cubic BaF2 (space group Fm-3m) by DFT (r2SCAN) => static dielectric constant 7.7 [experimental value: static permittivity 7.32 (292 K, 500 Hz to 100 GHz)]
strontiofluorite (SrF₂) by BLYP => bulk modulus 62 GPa [experimental value: bulk modulus 70 GPa (cubic, polycrystal, 293 K)]
NaV2O4 (space group C2/c) by MS2 => formation energy -2.43 eV/atom
rhombohedral CsGeBr₃ (space group R3m) by DFT (r2SCAN) => formation energy -1.24 eV/atom
InTe (space group Fm3̄m) by MS2 (remark: the same as without the splitting, since it is a metal in MS2) => highest phonon at Γ with LO-TO splitting 91.6 cm⁻¹
Ni₃TeO₆ (space group R3), on the r2SCAN+U structure by G0W0 from HSE06 with spin-orbit coupling => calculated band gap 4.00 eV [experimental value: optical gap 2.6 eV (roughly, the onset of strong interband transitions, at 4.2 and 300 K, from optical transmittance, on a single crystal)]
zincblende GaN by r2SCANh => highest phonon at Γ with LO-TO splitting 751 cm⁻¹, LO phonon at Γ 751 cm⁻¹ [experimental value: zone-centre LO phonon 740 cm⁻¹ (zincblende, 298 K, Raman)]
rock-salt SnTe (space group Fm-3m) by AM05 => bulk modulus 45 GPa [experimental value: bulk modulus 37.8 GPa (isotropic average of measured elastic constants)]
BeAl₂O₄ (space group Pnma) by B3LYP => isotropic shear modulus 156 GPa, isotropic Young's modulus 382 GPa, isotropic Poisson's ratio 0.221, elastic constant C11 431 GPa, elastic constant C12 124 GPa, elastic constant C13 102 GPa [experimental value: shear modulus 160 GPa (chrysoberyl, single crystal, 298 K, isotropic average), Young's modulus 446 GPa, Poisson's ratio 0.3]
GdScS₃ (space group Pnma) by revPBE+D3 => volume 20.5 Å³/atom [experimental value: volume 21.24 Å³/atom (diffraction)]
delta-Y2S3 (space group P21/m) by rev-vdW-DF2 => calculated least direct gap 1.42 eV [experimental value: band gap 2.58 eV (monoclinic)]
zincospiroffite (Zn₂Te₃O₈) by DFT (r2SCAN) => calculated least direct gap 3.89 eV